formula	symmetry	system	method	result	measured
HfSiSe (hafnium silicon selenide)	P4/nmm, #129	-	PET-MAD-S 1.6 (machine-learned potential)	volume 18.5 Å³ per atom	volume 18.27 Å³/atom (diffraction)
HP1-SiS2	P21/c	+3.6% shear strain between [010] and [100]	TASK	mean electron mass 0.75 electron masses	-